DFT results

| crystal | symmetry | method | remark | formation energy [eV per atom] | experiment |
|---|---|---|---|---|---|
| IrMoO6Ru | #156 | DFT-LDA | doubtful: it includes the strain energy of another functional's geometry | -1.37 | - |
| BiSnTe3 | #148 | rev-vdW-DF2 | - | -0.16 | - |
| La2MoO6 | #121 | DFT (PBEsol) | - | -2.96 | - |
| F6PbRe | #148 | DFT (PBEsol) | - | -2.13 | - |
| ZrTiSnS6 | R3 | PET-MAD-S 1.6+D3(BJ) (machine-learned potential) | - | -1.32 | - |
| Co2NiPt | #47 | DFT (PBEsol) | - | -0.03 | - |
| Br6Cs2U | #225 | DFT (PBEsol) | - | -1.70 | - |
| ScInTe2 | P-3m1 | SCAN | - | -0.91 | - |
| GeO4Pb2 | #139 | LAK | doubtful: it includes the strain energy of another functional's geometry | -1.54 | - |
| C7H8O2Se | P-1 | DFT-LDA | doubtful: it includes the strain energy of another functional's geometry | -0.23 | - |
| Hf2TaNiSi4 | Pmm2 | RPA@r2SCAN | - | -0.27 | - |
| V3Ge | Cmcm | optB88-vdW | doubtful: it includes the strain energy of another functional's geometry | -0.25 | V3Ge (cubic, Pm-3n): formation enthalpy -141.2 kJ/mol (298 K) |
| Au3Sb4Sr2Zr | #115 | HSE06 hybrid DFT | - | -0.61 | - |
| HfPd | #129 | rev-vdW-DF2 | - | -0.64 | HfPd (Cmcm): formation enthalpy -134.8 kJ/mol (high-temperature mixing calorimetry at 1400 K) |
| ordered Mg0.5Zn0.5O | #156 | DFT (PBEsol) | - | -2.10 | - |
| Cu4Ti3 | #139 | LAK | doubtful: it includes the strain energy of another functional's geometry | -0.09 | formation enthalpy -68 kJ/mol (calorimetry) |